First-principles data

[PET-OMat-S (machine-learned potential)] Nb4Ir3P8 (space group P-4m2) (remark: without LO-TO splitting): highest phonon wavenumber at q = 0 (without LO–TO splitting) = 370 cm^-1
[PET-OMAD-S (machine-learned potential)] monoclinic NaOH (space group P21/m) (remark: without LO-TO splitting): highest phonon wavenumber at q = 0 (without LO–TO splitting) = 3667 cm^-1
[EAM (force field)] orthorhombic MgPb (space group Pmma), +1.5% biaxial strain in the (001) plane (remark: doubtful: it relaxed to a cell whose proportions differ from the given one's by over 8%; without LO-TO splitting): highest phonon wavenumber at q = 0 (without LO–TO splitting) = 185 cm^-1
[DFT-PBE] InGa3Al2N6 (space group P-4m2) (remark: without LO-TO splitting): highest phonon wavenumber at q = 0 (without LO–TO splitting) = 750 cm^-1
[DFT-PBEsol] monoclinic ordered Sn0.25Si0.5Ge0.25O2 (space group C2), +1.2% uniaxial strain along [010] (remark: without LO-TO splitting): highest phonon wavenumber at q = 0 (without LO–TO splitting) = 1070 cm^-1
[DFT-PBEsol] orthorhombic ordered Sc0.75Al0.25N (space group Cmmm), +2% uniaxial strain along [001] (remark: without LO-TO splitting): highest phonon wavenumber at q = 0 (without LO–TO splitting) = 684 cm^-1
[PET-OMat-S (machine-learned potential)] CsCl-type nickel monosilicide (remark: without LO-TO splitting): highest phonon wavenumber at q = 0 (without LO–TO splitting) = 223 cm^-1; vs measured: NiSi (Pnma): highest zone-centre phonon 398 cm⁻¹ (film, Raman scattering at room temperature)
[DFT-PBEsol] orthorhombic HfO4Sn (space group Cmmm) (remark: without LO-TO splitting): highest phonon wavenumber at q = 0 (without LO–TO splitting) = 762 cm^-1